| compound | symmetry | observed | theory | remark | result |
|---|---|---|---|---|---|
| trigonal Zn2SnSe2Te | P-3m1 | - | DFT (PBEsol) | - | density of states within about 0.2 eV of the Fermi level 0.152 states/eV per atom |
| wurtzite AlN | - | AlN (F-43m): highest zone-centre phonon 646 cm⁻¹ (film, infrared spectroscopic ellipsometry) | DFT (PBEsol) | without LO-TO splitting | top optical phonon 716 cm⁻¹ |
| Mo3TaS6Se2 | P3m1 | - | PBE+D3(BJ) | - | volume 18.2 Å³ per atom |
| rhombohedral Nb2CN | R-3m | - | DFT (PBEsol) | doubtful: it includes the strain energy of another functional's geometry | energy relative to the P4/mmm order -31.27 meV/atom |